Computed values

Bi₂YLi₃ (P-3m1) / r2SCAN / net magnetic moment: 0.0 μB/atom
LaBiO2S (P3m1) / r2SCAN / volume: 19 Å³/atom
SnCdCs₂F₆ (Fm-3m) / r²SCAN+rVV10 / volume: 19 Å³/atom
Rh₂BaGe₄S₆ (Pbca) / r2SCAN / formation energy: -0.9 eV/atom
RuVAs (P-62m) / r2SCAN / density: 8.59 g/cm³ / energy above competing phases: 30 meV/atom / cohesive energy: 5.05 eV/atom / states at Fermi level: 0.56 per eV per atom
Sr₄H₄I₃Br (Pmm2) / the Bethe-Salpeter equation (on r²SCAN's bands) / binding energy of the lowest singlet exciton by the Bethe-Salpeter equation: 0.342 eV
LiHS (Ama2) / the Bethe-Salpeter equation (on r²SCAN's bands) / binding energy of the lowest singlet exciton by the Bethe-Salpeter equation: 0.808 eV / height of the first bright exciton above the lowest singlet: 0.000 meV / total oscillator strength of the first bright exciton: 0.37 per nm³ / height of the lowest singlet exciton above the lowest triplet: 487.5 meV
Chevrel-phase Mo₆YSe₈ / r2SCAN / width of the hyperbolic range of photon energy: 0.00 eV / chroma C*: 1 / lightness L*: 72 / redness a*: 0.00 / yellowness b*: 1 / least plasma energy over polarisations: 0.82 eV
rock-salt ScSe / r2SCAN / phonon-limited resistivity at 300 K: 65 μΩ cm
AuRbSe (Pmma) / r²SCAN+rVV10 / net magnetic moment: 0.0 μB/atom
YCuS2 (P3m1) / r2SCAN / electronic permittivity by r2SCAN: 7.72
AsSeI (Pmn2₁), gap: own, wavelength: 589, thickness: 500 / r2SCAN / birefringence at 589 nm: 2.063
α-TiNI / HSE06+D3 / volume: 20 Å³/atom; vs measured: volume 20.68 Å³/atom (diffraction)
NbKO₃ (R-3) / r2SCAN / density: 3.93 g/cm³ / energy above competing phases: 31 meV/atom / cohesive energy: 5.91 eV/atom; vs measured: NbKO3 (perovskite type): density 4.62 g/cm³ (X-ray cell volume)
MgTl₄Te₃ (I4/mcm) / HSE06 with spin-orbit coupling / band gap by HSE06 with spin-orbit coupling: 0.24 eV / inversion energy by HSE06 (negative if inverted): -0.57 eV / topological band gap by HSE06: 0.24 eV
Bi₂Rh₆As₃ (P-6m2) / PBE with spin-orbit coupling / mean spin splitting at the Fermi level in PBE: 71 meV
BaSbF (P4/nmm) / r²SCAN+rVV10 / volume: 28 Å³/atom
Ir₂ThGe₂ (P4/nmm) / anisotropic Eliashberg theory in PBEsol / superconducting temperature by anisotropic Eliashberg theory: 3.2 K
LaP₃O₉ (C2/m) / r2SCAN / volume: 14 Å³/atom; vs measured: LaP3O9 (C2221): volume 13.90 Å³/atom (diffraction)
HfCuTlSe₃ (Cmcm) / r²SCAN+rVV10 / density: 8.15 g/cm³ / energy above competing phases: -14 meV/atom / cohesive energy: 4.54 eV/atom
SmAsO₄ (P6₂22), temperature: 300 / Boltzmann equation in PET-OMat, on a structure that the potential relaxed and DFT didn't / mean lattice thermal conductivity at 300 K by the Boltzmann equation in a learned potential: 1.54 W/(m K) / lattice thermal conductivity in its best direction at 300 K by the Boltzmann equation in a learned potential: 2.40 W/(m K) / lattice thermal conductivity in its worst direction at 300 K by the Boltzmann equation in a learned potential: 1.11 W/(m K) / ratio of the best direction's lattice thermal conductivity to the worst's at 300 K by the Boltzmann equation in a learned potential: 2.17 / mean lattice thermal conductivity with one isotope of each element at 300 K by the Boltzmann equation in a learned potential: 1.56 W/(m K) / mean width of the phonons, as a share of their frequency, at 300 K by the Boltzmann equation in a learned potential: 5.2 %
GaBeZr (P-6m2) / PBEsol / volume: 15 Å³/atom
CaSiN₂ (P4₁2₁2) / r2SCAN / density: 3.22 g/cm³ / cohesive energy: 5.50 eV/atom
2H-MoSe₂ / r²SCAN+D4 / holes' least distance to the next band, among the states near their edge: 0.29 eV / hole mass in the lightest direction: 0.78 mₑ / hole mass in the heaviest direction: 1.21 mₑ / holes' distance to the next band at their edge: 0.96 eV / mean mass of the heavier carrier: 0.89 mₑ; vs measured: MoSe2 (P63/mmc): hole mass 0.6 m_e (monolayer, 80 K, micro-ARPES)